{"compound": "Al2S2Se", "space_group": "P-3m1, No. 164", "method": "DFT (LDA)", "remark": "doubtful: the gap is so narrow that the bands may be inverted", "hole conductivity effective mass (directional harmonic mean) [m0]": 0.566}
{"compound": "MnCoFe6", "space_group": "Pmm2", "method": "MACE-MPA-0 (machine-learned potential)", "E_form [eV atom⁻¹]": 0.1}
{"compound": "ordered In0.5Ga0.5S", "space_group": "P4/mmm, No. 123", "method": "DFT-PBEsol", "incompressibility [GPa]": 73}
{"compound": "HfGe2SiO8", "space_group": "Pm, No. 6", "system": "with the lattice vectors of HfTi2SiO8", "method": "DFT-r2SCAN", "calculated lowest direct bandgap [eV]": 2.147}
{"compound": "BiFeO3", "space_group": "R3c, No. 161", "method": "DFT-PBEsol", "remark": "not the ground state; doubtful", "spin polarisation of the electronic states near the Fermi level [%]": -64.03}
{"compound": "Ga5AlN4As2", "space_group": "P3m1", "method": "PET-MAD-S 1.6 (machine-learned potential)", "incompressibility [GPa]": 122}
{"compound": "ZrO2", "space_group": "Pca21, No. 29", "method": "r²SCAN+rVV10", "E_form [eV atom⁻¹]": -3.8, "observed": "ZrO2 (baddeleyite, P21/c): formation enthalpy = -258.2 kcal/mol"}
{"compound": "KBiZr2O6", "space_group": "Pmm2, No. 25", "method": "DFT-PBE", "calculated lowest direct bandgap [eV]": 3.330}
{"compound": "MnFe2Co3", "space_group": "Cmmm, No. 65", "method": "MEAM (force field)", "incompressibility [GPa]": 201}
{"compound": "Pb2ZrTiO6", "space_group": "P4mm, No. 99", "system": "uniaxial strain ∥ [110]: -1%", "method": "DFT-PBEsol", "⟨ε_⊥⟩ [%]": 0.429}
{"compound": "ScAlPAs", "space_group": "Pmm2, No. 25", "method": "DFT-PBEsol", "atomic volume [A^3/atom]": 24}
{"compound": "Sc2InGaO6", "space_group": "P-3m1, No. 164", "method": "vdW-DF-C09", "hole conductivity effective mass (directional harmonic mean) [m0]": 0.640}
{"compound": "BeCd2HgTe4", "space_group": "Pm, No. 6", "system": "under biaxial strain of +0.75% in the (010) plane", "method": "PBE0@PBE", "calculated lowest direct bandgap [eV]": 1.886}
{"compound": "Al2TeSe", "space_group": "R3m", "method": "PBE+D4", "remark": "without LO-TO splitting", "highest optical phonon frequency at Γ [1/cm]": 447}
{"compound": "InN", "system": "shear strain of +1.5% between the [11-20] and [0001] directions", "method": "DFT-PBEsol", "remark": "without LO-TO splitting", "highest optical phonon frequency at Γ [1/cm]": 561, "observed": "InN (F-43m): highest zone-centre phonon = 457 cm⁻¹ (film, Raman scattering)"}
{"compound": "VTe2", "system": "free-standing 2D crystal", "method": "DFT-PBE", "mean distance to the closest neighbouring atom [Å]": 2.708, "distance between the outermost atomic planes [Å]": 3.466, "lattice parameter a [Å]": 3.603, "⟨d⟩ from the Te site to its 3 NNs [Å]": 2.708}